DFT results

1. SnBiSbTe4 (R3m, no. 160), nanosheet, 1 monolayer: rev-vdW-DF2 calculated bandgap 0.69 eV
2. tetragonal zircon bismuth vanadium tetraoxide: DFT (PBEsol) calculated bandgap 2.50 eV
3. PdSeS (P21/c, no. 14), (0 1 0) slab, thickness t = 8.5 Å: hybrid DFT (HSE06) calculated bandgap 0.60 eV [observed: bulk PdSeS (alloy, Pbca): band gap = 0.65 eV]
4. 4H-stannic sulfide, nanosheet, 1 monolayer: LDA (VWN) calculated bandgap 1.39 eV [observed: bulk SnS2 (4-layer polytype, P63mc): band gap = 2.22 eV (optical absorption)]
5. ZrV2N3 (P-3m1, no. 164): DFT (r2SCAN) calculated bandgap 0.00 eV
6. AlIn2Ga9Se12 (P31m, no. 157): PBE0@PBE calculated bandgap 2.27 eV
7. ordered Sc0.5In0.5N (P4/mmm, no. 123), (1 1 0) slab, thickness t = 11.4 Å: DFT (PBEsol) (remark: doubtful: the gap is so narrow that the bands may be crossed or inverted) calculated bandgap 0.05 eV
8. o-hafnium(IV) oxide (Pca21, no. 29), (1 0 0) slab, thickness t = 5.3 Å: HSE06@PBE calculated bandgap 5.88 eV [observed: bulk HfO2 (P21/c): band gap = 5.9 eV]